Simulation summary

CdZn4O5 (I4/mmm) by HSE → lattice constant a 4.423 Å, lattice parameter b 4.423 Å, c-axis lattice parameter 21.75 Å, ρ_calc 7.087 g cm⁻³, average distance from each atom to its closest neighbor 2.097 Å, mean separation ⟨d⟩ between cadmium and its 6 closest neighbors 2.256 Å
Pb2NaO6I (P2_1/c, #14), N_O center (site 3 of 3), sublattice concentration 1/24 by evGW@r2SCAN → computed widest gap in the density of states around EF 2.772 eV, computed energy separation between the highest filled and lowest empty states 2.772 eV
Ir4Mg (I4/m, #87), (110) slab, t_film = 17.2 Å by HSEsol → computed E_gap 0.00 eV
ErSeI (Pmmn, #59), atomically thin sheet, layer number N = 1 by rVV10 (remark: not the ground state; doubtful: the cells may be in different spin or electronic states, so their differences needn't come from the stated change) → cleavage energy 0.06 J/m²
scheelite-type calcium molybdate (I4_1/a, #88) by HSE → computed widest gap in the density of states around EF 5.066 eV, computed energy separation between the highest filled and lowest empty states 5.066 eV; vs expt.: band gap = 4.76 eV (single crystal, optical absorption edge)
AgLaCs2I6 (P-3m1, #164) by PBEsol+D3 → average electron effective mass 0.61 m_0
cinnabar-type cadmium telluride, Rh_Cd center, sublattice concentration 1/12 by r²SCAN (remark: doubtful: the moment doesn't fit the electron count, so bands are partly filled on this k-mesh) → computed energy separation between the highest filled and lowest empty states 0.000 eV
ZrSc3 (Pmmn, #59) by r²SCAN → K0 65 GPa
Mo5Ta3 (I4mm, #107), neutral V_Ta center (next to 8 Mo and 6 Ta), 32-atom supercell, Mo-rich conditions by MACE-MPA-0 (machine-learned potential) → E_form 3.47 eV
GaPtSr (P-6m2, #187) by GGA-PBEsol (remark: without LO-TO splitting) → ω_max(Γ) 208 cm-1
Al3GaN2Sb2 (Cmm2, #35), Se_Sb center, sublattice concentration 1/8 by HSE → substitution energy E_sub -1.01 eV
In2SbTe (P4/mmm, #123), (110) slab, t_film = 12.2 Å by MS-B86bl (remark: doubtful: it includes the strain energy of another functional's geometry) → surface formation energy 0.21 J/m²
Ir2Cr (Cmcm, #63) by GGA-PBEsol → K0 359 GPa
Nb4Ta3CN6 (P3m1, #156), As_N center (site 1 of 6), 16.7% As doping by HSE12s → DOS within ~0.4 eV of EF 0.216 states/eV per atom
weissbergite (thallium antimony sulfide) (P-1, #2), (100) slab, t_film = 8.6 Å by HSE → conduction band minimum below the vacuum level 3.50 eV
Sc3Ga3Al2N8 (P-4), neutral Ga-on-Sc antisite (site 1 of 2), 32-atom cell, from the pure elements by PET-MAD-S 1.6 (machine-learned potential) → E_form 2.32 eV
CuRuSr2O6 (I4/m, #87) by GGA-PBEsol → computed E_gap 0.00 eV
Au3Pd13 (Amm2, #38), Ni_Pd center (site 1 of 7), sublattice concentration 1/26 by HISS (remark: doubtful) → spin polarization around the Fermi energy -62.06 %, net μ_spin per cell 10.51 μB
Pd2ZrO6 (P-31m, #162), Pt_Pd center, sublattice concentration 1/6 by r²SCAN → lattice constant a 5.109 Å, c-axis lattice parameter 4.515 Å, avg. dopant–NN distance (6 neighbors) 1.998 Å, ΔV_atom/V_atom 0.336 %
ZrNiCuSi2 (I-4m2), Nb substituting for Zr, 1 in 5 by GGA-PBEsol → DOS within ~0.4 eV of EF 0.293 states/eV per atom
RuPt2 (I4/mmm), (001) surface, 17.5 Å film by r2SCAN+SOC → DOS within ~0.2 eV of EF 1.248 states/eV per atom
Zr8N7 (C2/m, #12), neutral N_i center, 30-atom simulation cell by r²SCAN → DOS within ~0.4 eV of EF 0.331 states/eV per atom
Zr2Pd9Ga (P4/mmm) by PBEsol+DMFT → largest local d moment surviving at long times in the paramagnet 0.000 μB, largest unscreened (instantaneous) d-shell local moment 0.660 μB
plutonium tribromide (PuBr3) (Cmcm, #63), Cd_Pu center, sublattice concentration 1/6 by rVV10 (remark: doubtful) → DOS within ~0.4 eV of EF 0.979 states/eV per atom, spin polarization around the Fermi energy 99.91 %